CoAgInSb (Pmn2₁, #31) | DFT-PBE (remark: doubtful) | unit-cell parameter b: 7.319 angstrom
Zn₃GeO₄ (Cm, #8) | rev-vdW-DF2 | formation enthalpy: -1.2 eV per atom
Sc₂In₃AlN₆ (Amm2, #38), uniaxially strained by -3% along [010] | PET-MAD-S 1.6 (machine-learned potential) | E_strain: 8.706 meV/atom | uniaxial tensile stress (negative in compression): -8.526 GPa
Na₂MgSn (P6₃/mmc, #194), uniaxially strained by -1% along [0001] | DFT-PBEsol | unit-cell parameter a: 5.024 angstrom | unit cell dimension c: 9.859 angstrom | density: 2.913 g/cm³ | average nearest-neighbor distance ⟨dNN⟩: 3.073 angstrom | minimum first-shell distance around Mg: 2.900 angstrom | largest Mg–ligand distance in the first coordination shell: 2.900 angstrom; vs measured: unstrained Na2MgSn (P63/mmc): a = 5.049, c = 10.095 Å (single crystal, single-crystal X-ray diffraction)